Simulation summary

1. Eu2ZnGe2OS6 (P-421m), on the r2SCAN structure: r2SCANh theoretical band gap E_g 1.13 eV; vs expt.: band gap 2.35 eV (powder, diffuse reflectance)
2. scheelite-type barium tungstate (I4₁/a, #88): vdW-DF3-opt2 theoretical band gap E_g 4.65 eV
3. NaCl-type lithium iodide: hybrid DFT (HSE06) theoretical band gap E_g 5.30 eV; vs expt.: band gap 6.1 eV (NaCl structure)
4. B1 gadolinium arsenide, geometry optimized at the r²SCAN+rVV10 level: HISS theoretical band gap E_g 0.00 eV
5. hexagonal lanthanum oxysulfide: r2SCAN0 theoretical band gap E_g 4.99 eV
6. δ-yttrium sulfide, structure relaxed at the r²SCAN level: G0W0@PBE theoretical band gap E_g 2.73 eV; vs expt.: band gap 2.58 eV (monoclinic)
7. ZnCr2Se4 (Fd-3m): B3LYP theoretical band gap E_g 1.56 eV; vs expt.: optical gap 1.28 eV (at room temperature, by optical measurement, on a single crystal)
8. beryl (Be₃Al₂Si₆O₁₈): BEEF-vdW theoretical band gap E_g 5.02 eV; vs expt.: band gap 8.9 eV (single crystal, 300 K, estimate from VUV reflection and luminescence excitation spectra)